First-principles data

formula & space group & system & experiment & method & remark & result \\
\hline
NpS & Fm-3m & - & ordered moment = 0.9 μB (for Np) & DFT-HSE06 & - & maximum site-projected spin moment 3.268 μ_B \\
AuCuSn$_2$ & P$\bar{1}$ & Sb$_{Sn}$ defect (site 3 of 3), 1/12 substitution & - & r2SCAN+SOC & doubtful: it includes the strain energy of another functional's geometry & substitution energy 0.18 eV \\
Sr$_2$SiS$_4$ & P2$_1$/m & Se$_{S}$ defect (site 2 of 3), 1/16 substitution & - & DFT-r2SCAN & - & substitution energy 0.36 eV \\
Rh$_2$Pd$_{13}$ & P$\bar{1}$ & - & - & SevenNet-l3i5 (machine-learned potential) & - & E$_f$ 0.03 eV atom⁻¹ \\
Ba$_3$Ag$_5$ & Cmcm & - & - & MACE-MPA-0 (machine-learned potential) & without LO-TO splitting & highest Γ-point phonon frequency 117 cm⁻¹ \\
SrHN & Pnma & (010) surface, 7.8 Å film & - & DFT (LDA) & doubtful: it includes the strain energy of another functional's geometry & surface energy per unit area 0.93 J m⁻² \\
Hf$_2$FeIr & Fm$\bar{3}$m & - & - & BEEF-vdW & - & electronic density of states near the Fermi level (within about 0.4 eV) 0.522 states/eV per atom; spin polarization P close to the Fermi level 44.10 %; maximum site-projected spin moment 1.360 μ_B \\
CaRu$_2$C$_2$ & I4/mmm & - & - & TM & - & electronic density of states near the Fermi level (within about 0.2 eV) 0.382 states/eV per atom \\